First-principles data

compound, symmetry, system, functional, remark, result, expt.
Ca₂GeO₄, #14, "Cl atom occupying an O lattice site (site 2 of 4), sublattice concentration 1/16", SevenNet-l3i5 (machine-learned potential), -, substitution energy 3.06 eV, -
cotunnite-type CaH₂, #62, -, GGA-PBE, -, volume per atom 11.9 Å³ per atom, volume = 11.98 Å³/atom (diffraction)
LiCaH₃, #221, -, GGA-PBEsol, doubtful, average high-frequency dielectric constant 5.470; orientationally averaged refractive index in the long-wavelength limit 2.339, -
Mo₂SSe₃, #44, "neutral Mo-site vacancy (next to 4 S and 2 Se), supercell size: 24 atoms, reference: pure elements", rev-vdW-DF2, -, defect formation energy 6.01 eV, -
HgSbTe₂(112̄0) surface, #187, film 7.7 angstroms in thickness, GGA-PBE, -, avg. NN distance r_NN 2.894 Å; slab thickness between the outermost nuclei 5.706 Å; shortest interatomic contact 2.848 Å, -
MgZr₂TiBi₂, #71, -, PET-OMat-S (machine-learned potential), -, lowest ω_opt(Γ) (< 0 if imaginary) 50.07 cm⁻¹, -
willemite-II Si3N4, I-43d, "neutral H interstitial, 28-atom cell", r²SCAN, -, theoretical max. energy gap near E_F 4.653 eV; theoretical energy gap between occupied and unoccupied states 0.000 eV, undoped Si3N4 (amorphous): band gap = 5.0 eV (stoichiometric)
WGeSi(110) surface, #107, film 4.6 angstroms in thickness, GGA-PBE, -, WF 4.47 eV, -